| formula | space group | system | theory | result | experiment |
|---|---|---|---|---|---|
| K3NaS2O8 | P-3m1 | - | PBEsol | lattice constant a 5.668 Å; lattice constant c 7.293 Å; density 2.720 g/cm³; mean distance to the nearest neighbour 1.806 Å; shortest distance from Na to its first shell of neighbours 2.358 Å; longest distance from Na to its first shell of neighbours 2.358 Å | a = 5.68, c = 7.309 Å (diffraction), density = 2.697 g/cm³ (glaserite) |
| Cs2TiCl3Br3 | R3m, No. 160 | at 1.5 GPa | PBEsol | lattice constant a 7.164 Å; lattice constant c 17.44 Å; density 4.240 g/cm³; mean distance to the nearest neighbour 2.659 Å; shortest distance from Br to its first shell of neighbours 2.507 Å; longest distance from Br to its first shell of neighbours 2.507 Å | - |
| Pb2ZrSnO6 | Amm2, No. 38 | - | r2SCAN | lattice constant a 8.205 Å; lattice constant b 5.858 Å; lattice constant c 5.937 Å; density 8.384 g/cm³; mean distance to the nearest neighbour 2.105 Å; shortest distance from O to its first shell of neighbours 2.017 Å | - |
| Er3FeGe3 | Cmcm, No. 63 | - | PBE | lattice constant a 4.077 Å; lattice constant b 10.40 Å; lattice constant c 13.44 Å | - |
| AlB5N6 | Cm, No. 8 | +2.4% biaxial strain in the (001) plane | LDA | lattice constant a 14.14 Å; lattice constant b 2.678 Å; lattice constant c 4.269 Å; density 3.392 g/cm³; mean distance to the nearest neighbour 1.577 Å; shortest distance from B to its first shell of neighbours 1.505 Å | - |
| Zn3SSe2 | P-3m1, No. 164 | at 3 GPa | PBEsol | lattice constant a 3.615 Å; lattice constant c 8.954 Å; density 6.329 g/cm³; mean distance to the nearest neighbour 2.549 Å; mean distance from the Zn site to its 6 nearest neighbours 2.566 Å | - |
| ScGe2SbTe5 | P3m1, No. 156 | -3% biaxial strain in the (0001) plane | rev-vdW-DF2 | lattice constant a 4.088 Å; lattice constant c 17.46 Å; density 6.242 g/cm³; mean distance to the nearest neighbour 2.902 Å; shortest distance from Sb to its first shell of neighbours 2.949 Å; longest distance from Sb to its first shell of neighbours 3.252 Å | - |
| InGaPAs | R3m, No. 160 | +2% biaxial strain in the (0001) plane | PBE | lattice constant a 4.224 Å; lattice constant c 20.09 Å; density 4.661 g/cm³; mean distance to the nearest neighbour 2.479 Å; shortest distance from Ga to its first shell of neighbours 2.386 Å; longest distance from Ga to its first shell of neighbours 2.559 Å | - |